Computed values

## B2 IrAl (space group Pm3̄m), at 5 GPa
PBEsol results
mean Fermi velocity ⟨vF⟩: 4.770 10⁵ m/s
GH: 109.6 GPa
Hill Young's modulus EH: 289.9 GPa
stiffness matrix element C11: 363.7 GPa
stiffness matrix element C12: 226.5 GPa
stiffness matrix element C44: 150.1 GPa

## cubic BAs (space group F4̄3m), biaxial ε∥ = +1.5%, (001) plane
PBEsol results
bulk modulus: 128 GPa
experimental value: unstrained BAs (zinc blende, F-43m): bulk modulus 148 GPa